First-principles data

crystal & space group & system & method & remark & result & measured \\
\hline
MgFeO2 & Pmmm & - & DFT (PBE) & doubtful & density of states within about 0.4 eV of the Fermi level 0.646 states/eV per atom & - \\
CaCl2-type calcium bromide & - & biaxial ε∥ = -2.4%, (100) plane & DFT (PBEsol) & - & mean electron effective mass 0.80 m_e & - \\
B1 lanthanum arsenide & - & - & r2SCAN meta-GGA & - & formation energy -1.85 eV/atom & formation enthalpy -73 kcal/mol (NaCl structure) \\
L12 PtNi3 & - & - & r2SCAN meta-GGA & doubtful & density of states within about 0.2 eV of the Fermi level 1.249 states/eV per atom; mean Fermi velocity 2.683 10⁵ m/s & - \\
GeSi4C5 & R3m & - & DFT (PBE) & - & density 3.758 g/cm³; mean distance to the nearest neighbour 1.904 Å; lattice constant a 3.126 Å; lattice constant c 38.38 Å; mean distance from the Ge site to its 4 nearest neighbours 1.955 Å & - \\
Ge3Hf3N8 & Cc & - & SevenNet-0 (machine-learned potential) & - & formation energy -0.79 eV/atom & - \\
W2Mo2S7Se & P3m1 & at 0.5 GPa & GFN1-xTB (tight binding) & doubtful: it relaxed to a cell whose proportions differ from the given one's by over 8% & volume 17.4 Å³/atom & - \\
PdPt3Si4 & Amm2 & +1% [010] uniaxial strain & DFT (PBEsol) & doubtful & density of states within about 0.2 eV of the Fermi level 0.138 states/eV per atom & - \\
BaCd2P2 & P-3m1 & at 6 GPa & HSE06@PBE & - & theoretical band gap 1.51 eV & BaCd2P2 (P-3m1) at ambient pressure: band gap 1.46 eV (powder, photoluminescence) \\
zinc blende cadmium oxide & - & - & HSE06 hybrid DFT & - & theoretical band gap 0.99 eV & CdO (rock-salt, Fm-3m): band gap 0.8 eV (298 K, indirect) \\
ScB2N3 & Cmcm & under an applied pressure of 4 GPa & DFT (PBE) & - & theoretical smallest direct gap 1.966 eV & - \\
Cu3Au-type MnPd3 & - & - & r2SCAN+rVV10 & - & volume 14.7 Å³/atom & MnPd3 (I4/mmm): volume 14.83 Å³/atom (diffraction) \\
WTi2SnS8 & C2/m & - & GFN1-xTB (tight binding) & - & volume 18.6 Å³/atom & - \\
AgH4AsO4 & P2/m & - & PBE+D3(BJ) & - & formation energy -0.72 eV/atom & - \\
Na2FCl & R-3m & - & HSE06@PBE & - & theoretical band gap 5.63 eV & - \\
Rb2AgTaS4 & Fddd & - & DFT (PBE) & - & hole mass (harmonic mean over directions) 1.629 m_e & - \\
NbMoN2Br2 & P-6m2 & - & DFT (PBE) & - & density of states within about 0.2 eV of the Fermi level 0.524 states/eV per atom & - \\
hexagonal cesium magnesium chloride & - & - & revTPSS & - & theoretical band gap 5.58 eV & band gap 8.5 eV \\
SrBaHf2O6 & Cmmm & on the lattice of SrBaTi2O6 & PBEsol+U & - & mean electron effective mass 0.44 m_e & - \\
MnFe2 & C2/m & - & SCAN & doubtful: it includes the strain energy of another functional's geometry & formation energy 0.14 eV/atom & - \\
BaYO3 & Imma & - & AM05 & - & formation energy -2.84 eV/atom & - \\
Ga2AlAs3 & P3m1 & - & LDA (VWN) & - & hole mass (harmonic mean over directions) 0.105 m_e & - \\
Ag2PbGeSe4 & I-4 & +1% [110] uniaxial strain & MACE-MPA-0 (machine-learned potential) & - & energy relative to the unstrained cell 0.145 meV/atom; uniaxial stress, positive in tension 0.151 GPa & - \\
NbW2Mo2 & Fmmm & biaxial ε∥ = +2%, (100) plane & DFT (PBEsol) & - & volume 16.3 Å³/atom & - \\
VNi3Te8 & - & two-dimensional structure, +0.75% in-plane biaxial strain & r2SCAN meta-GGA & - & net magnetic moment 0.15 μB/atom & - \\
Cs2HgF4 & I4/mmm & - & PBE+D3(BJ) & - & theoretical smallest direct gap 3.504 eV & - \\
In3Ga4N2As5 & R3m & - & DFT (PBEsol) & - & theoretical band gap 0.00 eV & - \\
HfTi3Si4 & Pm & - & r2SCAN meta-GGA & - & density of states within about 0.2 eV of the Fermi level 0.269 states/eV per atom & - \\
NaMnAsO4 & Pnma & - & PBEsol+U & not the ground state & largest spin moment on one atom 4.656 μB & - \\
KAlHf2O6 & Amm2 & - & DFT (PBE) & - & formation energy -2.85 eV/atom & - \\
B2 NiGa & Pm-3m & biaxial ε∥ = -2%, (110) plane & SevenNet-0 (machine-learned potential) & - & volume 12.2 Å³/atom & unstrained NiGa (Pm-3m): volume 12.02 Å³/atom (diffraction) \\
Co7Cu & C2/m & - & MEAM (force field) & - & volume 11.2 Å³/atom & - \\